GaInS3 (space group R32, No. 155) was studied in GGA-PBEsol, where its directional harmonic mean hole mass ⟨1/m_h*⟩⁻¹ equals 0.621 m_e, its Hill-averaged shear modulus G_H equals 27.59 GPa, its Hill-averaged Young's modulus equals 74.82 GPa, its elastic stiffness constant C11 equals 138.1 GPa and its elastic stiffness constant C12 equals 79.69 GPa.
Within GGA-PBE, As3Mg2Sn2 (space group R3m, No. 160) is found to have a formation energy per atom of -0.2 eV atom⁻¹.
Within rSCAN, an O dopant on a N site (next to 6 V) in N3TaV2 (space group P-6m2, No. 187) (8.33% O) is found to have an average DOS within approximately ±0.4 eV of the Fermi level of 0.135 states/eV per atom.
An ultrathin sheet of Sb2Se2SnTe2 (space group R3m, No. 160) (2 layers) was studied in rVV10, where its mean distance to the closest neighbouring atom equals 2.979 angstrom, its z_max − z_min of the atomic positions equals 25.11 angstrom and its average interlayer distance d equals 13.94 angstrom.
Within r2SCAN+D3(BJ)-ATM, a neutral In-on-Al antisite (next to 4 P) in In2Al2P3As (space group Amm2) (32-atom cell) is found to have a theoretical maximum gap around the Fermi energy of 1.709 eV and a theoretical gap between the highest occupied and lowest unoccupied levels of 1.709 eV.
Within PBE+D3(BJ), Hg substituting for Ag in Na3AgO (space group R-3m) (1 in 7) (remark: doubtful: it includes the strain energy of another functional's geometry) is found to have a substitution energy of -0.6 eV.
A sheet of GaSe (space group P-6m2) (1 layer) was studied in PBE+D3(BJ), where its theoretical band-gap energy equals 2.1 eV. In the lab, GaSe (monolayer, P-6m2) shows a band gap of 3.5 eV (monolayer, film, scanning tunnelling spectroscopy).
C3Hf2N2NbZr2 (space group Imm2, No. 44) was studied in r²SCAN, where its density equals 9.577 g/cm3, its mean distance to the closest neighbouring atom equals 2.276 angstrom, its lattice parameter along the a axis equals 3.257 angstrom, its lattice constant b equals 4.570 angstrom, its c equals 16.23 angstrom and its average distance between Hf and its 6 nearest neighbours equals 2.295 angstrom.
Mo2NbSe8W (space group Pmm2, No. 25) was studied in optB88-vdW (remark: doubtful: it includes the strain energy of another functional's geometry), where its energy relative to the composition-weighted average of NbW3Se8 and NbMo3Se8 in their Pmm2 forms equals -0.752 meV per atom.
IrO2 (space group P42/mnm) was studied in GGA-PBEsol, where its average DOS within approximately ±0.2 eV of the Fermi level equals 0.483 states/eV per atom.
Within r2SCAN+rVV10, a sheet of 2H-MoTe2 (space group P63/mmc) (2 layers) is found to have an ionisation energy of 5.0 eV. In experiments on MoTe2 (P63/mmc), the ionisation energy is 4.9 eV ((0001) face, photoemission).
Within GGA-PBEsol, the (001) surface of FeTi2S4 (space group C2/m) (15.2 Å film) (remark: doubtful) is found to have a mean distance to the closest neighbouring atom of 2.275 angstrom, a distance between the top and bottom atomic planes of the slab of 14.58 angstrom and a minimum interatomic distance of 2.212 angstrom.